First-principles data

- vacancy-ordered double perovskite Rb$_{2}$PdCl$_{6}$(111) slab, 5.7 Å film: PBEsol computed band gap E$_{g}$ 1.6 eV
- PbFCl-type LaOCl(100) slab, 6.2 Å film: HSE06@PBE computed band gap E$_{g}$ 5.6 eV
- NiCu$_{3}$(110) slab [Pmmm], 8.2 Å film: LDA computed band gap E$_{g}$ 0.0 eV; vs measured: bulk Cu0.75Ni0.25 (alloy, Fm-3m): band gap = 0 eV (metallic, no gap)
- Ruddlesden-Popper Ba2ZrO4 [I4/mmm], (001) surface, 13.4 Å film: HSE06@PBE computed band gap E$_{g}$ 4.2 eV
- InGaAlAs$_{3}$ [Imm2]: r2SCAN computed band gap E$_{g}$ 1.0 eV
- CsRbO$_{2}$(100) slab [Imm2], 6.3 Å film: PBEsol computed band gap E$_{g}$ 0.7 eV
- ZrTaC$_{2}$ [P4/mmm]: r2SCAN+D3(BJ)-ATM computed band gap E$_{g}$ 0.0 eV
- monoclinic KO$_{3}$Cl: PBE0@PBE computed band gap E$_{g}$ 8.0 eV; vs measured: band gap = 8.0 eV (reflection and photoemission yield spectra)
- PtPdCu2 [C2/m], (010) surface, 4.1 Å film: PBE computed band gap E$_{g}$ 0.0 eV
- Nb$_{3}$VC$_{2}$ [P3m1]: r2SCAN computed band gap E$_{g}$ 0.0 eV
- NiCu$_{5}$ [C2/m]: PBE computed band gap E$_{g}$ 0.0 eV
- HfZrS4 [C2/m], sheet, 1 layer: HSE06@PBE computed band gap E$_{g}$ 2.0 eV